DFT results

Within LDA, Ge4SSe2Te in Pm (remark: without LO-TO splitting) is found to have a highest phonon wavenumber at q = 0 (without LO–TO splitting) of 298 cm⁻¹.

LiNbO3 in P4mm was studied in PBEsol (remark: without LO-TO splitting), where its highest phonon wavenumber at q = 0 (without LO–TO splitting) equals 747 cm⁻¹. When LiNbO3 (R-3) is measured, the highest zone-centre phonon is 738 cm⁻¹ (powder, Raman scattering).

Within PET-OMAD-S (machine-learned potential), Pb3SiS8 in R-3m (remark: without LO-TO splitting) is found to have a highest phonon wavenumber at q = 0 (without LO–TO splitting) of 369 cm⁻¹.

A sheet of MoSSe was studied in MACE-MPA-0 (machine-learned potential) (remark: without LO-TO splitting), where its highest phonon wavenumber at q = 0 (without LO–TO splitting) equals 410 cm⁻¹.

Pb2HfSnO6 in P4/mmm was studied in SevenNet-0 (machine-learned potential) (remark: without LO-TO splitting), where its highest phonon wavenumber at q = 0 (without LO–TO splitting) equals 724 cm⁻¹.

A sheet of InI (+0.5% uniaxial strain in its plane, at right angles to a shortest lattice vector) was studied in PET-OMAD-S (machine-learned potential) (remark: without LO-TO splitting), where its highest phonon wavenumber at q = 0 (without LO–TO splitting) equals 101 cm⁻¹.

WO3 in Cmcm ([001], [100] shear strain component = +1.5%) was studied in PBE (remark: without LO-TO splitting), where its highest phonon wavenumber at q = 0 (without LO–TO splitting) equals 968 cm⁻¹.

ZrN in Fm-3m (keeping the TiN lattice) was studied in PBEsol (remark: without LO-TO splitting), where its highest phonon wavenumber at q = 0 (without LO–TO splitting) equals 740 cm⁻¹.

Within PBE, HgPbSSe in Pmm2 (remark: without LO-TO splitting) is found to have a highest phonon wavenumber at q = 0 (without LO–TO splitting) of 200 cm⁻¹.

Within MACE-MPA-0 (machine-learned potential), In3PAsSb in P3m1 (remark: without LO-TO splitting) is found to have a highest phonon wavenumber at q = 0 (without LO–TO splitting) of 293 cm⁻¹.

Within PBEsol, ordered CdS0.5Se0.5 in P4/mmm (uniaxial strain ∥ [001]: -1.6%) (remark: without LO-TO splitting) is found to have a highest phonon wavenumber at q = 0 (without LO–TO splitting) of 219 cm⁻¹.

Within MACE-MPA-0 (machine-learned potential), Sr2SnZrS2O4 in I4/m (remark: without LO-TO splitting) is found to have a highest phonon wavenumber at q = 0 (without LO–TO splitting) of 555 cm⁻¹.